DFT results

DFT (LDA) gives WMoS2Se2 (P-6m2) (-0.75% uniaxial strain along [1-100]) (remark: doubtful) an electron effective mass of 0.48 m_e.
DFT (LDA) predicts that Sc2InGaO6 (R3) (+3% uniaxial strain along [1-100], other dimensions held) has an electron effective mass of 0.42 m_e.
PBE+D4 gives CdMgSSe (P3m1, No. 156) (+1.5% uniaxial strain along [1-100], other dimensions held) an electron effective mass of 0.15 m_e.
mBJ predicts that SrCaSn2O6 (P4/mmm) has an electron effective mass of 0.29 m_e.
PBE+D3 gives MgZnSi2N4 (P21, No. 4) (+1.6% uniaxial strain along [100], other dimensions held) an electron effective mass of 0.35 m_e.
DFT-PBE predicts that ordered Mg0.5Zn0.5O (Pmn21, No. 31) (+2% biaxial strain in the (001) plane) has an electron effective mass of 0.26 m_e.
DFT-PBE predicts that Li16Sb2N8O (R-3, No. 148) has an electron effective mass of 0.43 m_e.
DFT-PBE gives PZT 50/50 (Pb2ZrTiO6) (P4/mmm, No. 123) (remark: doubtful) an electron effective mass of 0.80 m_e.
DFT (r2SCAN) predicts that ordered Zn0.75Hg0.25S (P3m1, No. 156) has an electron effective mass of 0.17 m_e.
r2SCAN+rVV10 predicts that CuBiBr2I2 (P2/m, No. 10) has an electron effective mass of 0.53 m_e.
DFT-PBEsol gives gallium arsenide (GaAs) (+1% biaxial strain in the (110) plane) (remark: doubtful: the gap is so narrow that the bands may be inverted) an electron effective mass of 0.02 m_e. Experimentally, unstrained GaAs (zinc blende, F-43m) has an electron mass of 0.067 m_e (literature value).
DFT (LDA) gives Pb2InSbO6 (P4/mmm, No. 123) an electron effective mass of 0.32 m_e.
DFT-PBE gives LaPb2TaO6 (Pmm2) an electron effective mass of 0.39 m_e.
DFT (r2SCAN) predicts that ordered In0.75Al0.25N (Pm, No. 6) (+0.75% biaxial strain in the (100) plane) has an electron effective mass of 0.10 m_e.
mBJ predicts that ordered Ge0.75Si0.25O2 (R-3, No. 148) (+1.6% uniaxial strain along [1-100]) has an electron effective mass of 0.28 m_e.
DFT (LDA) gives layered Li2MnO3 (C2/m, No. 12) (remark: doubtful) an electron effective mass of 3.35 m_e.
AM05 predicts that calcite-type scandium borate has an electron effective mass of 1.43 m_e.
r2SCAN+SOC gives Pb2HfTiO6 (I4mm, No. 107) (at 7.5 GPa) (remark: doubtful) an electron effective mass of 0.32 m_e.
DFT (LDA) gives ordered InTe0.5Se0.5 (R3m, No. 160) (-4.5% biaxial strain in the (0001) plane) an electron effective mass of 0.07 m_e.
DFT (r2SCAN) gives CuPt-ordered Ga0.5Al0.5As (R3m, No. 160) (-0.75% uniaxial strain along [0001]) an electron effective mass of 0.09 m_e.
DFT (LDA) predicts that Mn2P2S3Se3 (Cm, No. 8) has an electron effective mass of 1.35 m_e.
DFT-PBEsol gives Cs2SnPbCl6 (P4/mmm, No. 123) an electron effective mass of 0.19 m_e.
mBJ gives Y2GaAl3N6 (Cm) an electron effective mass of 0.38 m_e.
DFT (LDA) predicts that antifluorite magnesium germanide (at 1.5 GPa) (remark: doubtful: the gap is so narrow that the bands may be inverted) has an electron effective mass of 0.22 m_e. As measured, Mg2Ge (CaF2 type, Fm-3m) at ambient pressure has an electron mass of 0.18 m_e (lowest conduction subband at X).